Q: What does SevenNet-0 (machine-learned potential) give for MnCoAs₄ (P2/m, monoclinic) (ε_biax = +2% in the (001) plane, all other strains zero)?
A: The E(ε) − E(0) is 11.34 meV per atom and the direction-averaged in-plane stress σip (positive for tension) is 5.433 GPa.

Task: estimate the PET-OMat-S (machine-learned potential) result for CuInAsCl (I2₁2₁2₁, orthorhombic) ((100) biaxial strain, ε = -1%).
Answer: volume 25.5 Å^3/atom

Task: estimate the MACE-MPA-0 (machine-learned potential) result for TaWTiN3 (P-62m).
Answer: E_form -0.90 eV/atom

Task: estimate the r²SCAN result for a sheet of AuBr.
Answer: EA 3.15 eV

Q: What does Tersoff (force field) give for β-silicon carbide (ε_biax = +2% in the (001) plane, all other strains zero)?
A: The E(ε) − E(0) is 13.10 meV per atom and the direction-averaged in-plane stress σip (positive for tension) is 9.724 GPa.

Task: estimate the GW (G₀W₀@PBE) result for zinc-blende ZnS ([001]–[110] shear strain: +3.6%).
Answer: calculated lowest direct band-gap energy E_dir 3.250 eV
In the lab, unstrained ZnS (sphalerite, F-43m) shows a band gap of 3.6 eV.

Q: What does GGA-PBEsol give for Ti₂SnMoS₈ (C2/m, monoclinic)?
A: The volume is 19.8 Å^3/atom.

Task: estimate the r²SCAN result for diamond-cubic Ge (Fd-3m).
Answer: volume 22.9 Å^3/atom
As measured, it has a volume of 22.64 Å³/atom (298 K, diffraction).